Computed values

DFT (r2SCAN) predicts that orthorhombic IrRu₅Nb₂ (space group #38) has a density of states within about 0.2 eV of the Fermi energy of 1.234 states/eV per atom.

r2SCAN+SOC predicts that tetragonal InMo₃ (space group #123) (on the lattice of Ta3In) has a density of states within about 0.2 eV of the Fermi energy of 0.661 states/eV per atom and an average v_F of 3.304 10⁵ m/s.

DFT (r2SCAN) predicts that orthorhombic CuCsSe (space group #63) has a static k value of 7.0.

DFT (r2SCAN) predicts that cubic TiPH (space group #216) has a density of states within about 0.2 eV of the Fermi energy of 0.644 states/eV per atom and an average v_F of 2.486 10⁵ m/s.

DFT (PBEsol) predicts that triclinic Bi₃SbSi₂O₁₀ (space group #1) (remark: doubtful) has a conduction-band effective mass of 0.58 mₑ.

DFT (PBEsol) gives kesterite-type SnZnCu₂S₄ (+1.2% biaxial strain in the (001) plane) a cell volume per atom of 19.6 Å^3/atom. Measurements on unstrained SnZnCu2S4 (I-4) find a volume of 20.02 Å³/atom (293 K, diffraction).

PBEsol+DMFT gives TiWVC3 (space group P3m1) (+0.5% biaxial strain in the (10-10) plane) a theoretical band-gap energy of 0.00 eV.

DFT (PBEsol) gives tetragonal HgAg₂I₄ (space group #111) a length of lattice vector a of 6.347 Å, a c-axis length of 6.284 Å, a theoretical density of 6.060 g/cm^3 and an average distance from each atom to its closest neighbor of 2.792 Å. Measurements on it find a = 6.34, c = 6.34 Å (diffraction). Measurements on HgAg2I4 (I-4) find a density of 6.02 g/cm³.